crystal & observed & functional & density of states within about 0.2 eV of the Fermi energy [states/eV per atom] & mean magnitude of the group velocity on the Fermi surface [10⁵ m/s] & spin polarisation in the vicinity of the Fermi level [%] & maximum atom-resolved spin moment [Bohr magnetons] & intraband plasma frequency ωp (isotropic average) [eV] & direction-averaged ρλ [10⁻¹⁶ Ω m²] \\
\hline
C1b MnPtSb & ordered moment = 4.02 μB (for Mn, the spin part alone, by x-ray magnetic circular dichroism) & PBEsol & 0.264 & 7.773 & 84.53 & 3.795 & 4.777 & 17.85 \\